DFT results

| Compound | Space group | System | Functional | Remark | Result | observed |
|---|---|---|---|---|---|---|
| ZrBi | Fm3̄m | - | r²SCAN+rVV10 | - | density 9.42 g/cm^3; energy relative to the most stable decomposition products 207 meV atom⁻¹; E_coh 4.57 eV atom⁻¹; total DOS at the Fermi energy 0.74 per eV per atom | - |
| TlGaTe₂ | I4/mcm | - | r²SCAN+rVV10 | - | cell volume per atom 31 Å3/atom | volume 30.48 Å³/atom (diffraction) |
| La3Ag3Bi4 | I-43d | (310) surface | r²SCAN | may be polar | surface energy γ 0.9 J/m2 | - |
| Na₂UTiO₆ | R3 | - | r²SCAN | - | cell volume per atom 13 Å3/atom | - |
| NdTe5 | Pnma | - | r²SCAN+D4 | - | cell volume per atom 35 Å3/atom | - |
| Sc₂RhGa | P4/mmm | - | r²SCAN | - | density 6.17 g/cm^3; energy relative to the most stable decomposition products 24 meV atom⁻¹; E_coh 4.94 eV atom⁻¹; total DOS at the Fermi energy 0.53 per eV per atom | - |
| Sr₃Ge₂B₆O₁₆ | P1̄ | - | r²SCAN+rVV10 | - | net magnetization 0.0 μB/atom | - |
| Nb₂Cr₂C₃ | R3̄m | - | r²SCAN | - | bulk modulus 185 GPa | - |
| YMoO₃ | Pnma | - | r²SCANh | - | cell volume per atom 12 Å3/atom | - |
| LaCuOTe | P4/nmm | - | TASK | - | theoretical TASK lowest direct band gap minus fundamental band gap 0.00 eV | - |
| Li₂CdSiSe₄ | I4̄ | - | r²SCAN+rVV10 | - | bulk modulus 38 GPa | - |
| ordered CdTe₀.₅Se₀.₅ | P4̄m2 | - | r²SCAN+rVV10 | - | elongation of the Wulff shape 1; flatness of the Wulff construction 1.01; area fraction of the dominant facet family in the Wulff shape 64 %; average surface energy γ_avg of the Wulff particle 0.41 J/m2; E_f of a 5 nm nanoparticle -0.503 eV atom⁻¹; Wulff crystal sphericity 0.921 | - |